DFT results

| formula | symmetry | functional | remark | incompressibility [GPa] | observed |
|---|---|---|---|---|---|
| hexagonal SiSn | P63mc, no. 186 | optB88-vdW | - | 55 | - |
| orthorhombic Ga2LuPd | Cmmm, no. 65 | PET-OMAD-S (machine-learned potential) | doubtful: it relaxed to a cell whose proportions differ from the given one's by over 8% | 94 | - |
| trigonal MoN2Ru | P-3m1, no. 164 | PET-OMat-S (machine-learned potential) | - | 307 | - |
| rhombohedral MgO6Si2Zn | R3, no. 146 | MACE-MPA-0 (machine-learned potential) | - | 179 | - |
| trigonal CdMgSeTe | P3m1, no. 156 | PBEsol | - | 43 | - |
| cubic C | Ia-3, no. 206 | PBEsol | - | 409 | C (diamond, Fd-3m): bulk modulus = 443 GPa |
| hexagonal GaInLu2O6 | P-6m2, no. 187 | PBEsol | - | 170 | - |
| orthorhombic OTaTe | Cmmm, no. 65 | SevenNet-0 (machine-learned potential) | doubtful: it relaxed to a cell whose proportions differ from the given one's by over 8% | 133 | - |
| orthorhombic Mg3N3V | Cmcm, no. 63 | PET-OMAD-S (machine-learned potential) | - | 115 | - |
| orthorhombic O7Sc3Ta | Cmmm, no. 65 | MACE-MPA-0+D3(BJ) (machine-learned potential) | - | 179 | - |
| trigonal C2SiTi | P3m1, no. 156 | PET-OMAD-S (machine-learned potential) | - | 181 | - |
| rhombohedral As2MgSn | R3m, no. 160 | SevenNet-0 (machine-learned potential) | - | 39 | - |
| cubic F3Sc | - | BLYP | - | 93 | bulk modulus = 61 GPa (290 K, neutron powder diffraction) |
| WRu2 | Fd-3m | PET-MAD-S 1.6 (machine-learned potential) | - | 312 | - |
| trigonal SSeTeZn3 | P3m1, no. 156 | MACE-MPA-0 (machine-learned potential) | - | 51 | - |
| antiperovskite Sr3PbO | Pm-3m | rSCAN | - | 46 | - |
| FeAuNi2 | R-3m | SevenNet-0 (machine-learned potential) | - | 136 | - |
| zinc-blende CTa | - | optB86b-vdW | - | 231 | CTa (Fm-3m): bulk modulus = 330 GPa (298 K, isothermal) |
| modderite (AsCo) | - | r²SCAN | - | 171 | bulk modulus = 123 GPa (MnP-type orthorhombic, high-pressure diffraction) |
| TaNb3S8 | P2/m | SevenNet-0 (machine-learned potential) | - | 45 | - |
| tetragonal MnNi2Pd | I4/mmm, no. 139 | SevenNet-0 (machine-learned potential) | - | 135 | - |
| hexagonal InTe | P63/mmc, no. 194 | LDA | - | 36 | InTe (I4/mcm): bulk modulus = 28.7 GPa (high-pressure diffraction) |
| half-Heusler LuNiSb | - | PET-OMat-S+D3(BJ) (machine-learned potential) | - | 104 | - |
| tetragonal BaCaO6Sn2 | P4/mmm, no. 123 | SevenNet-0 (machine-learned potential) | - | 138 | - |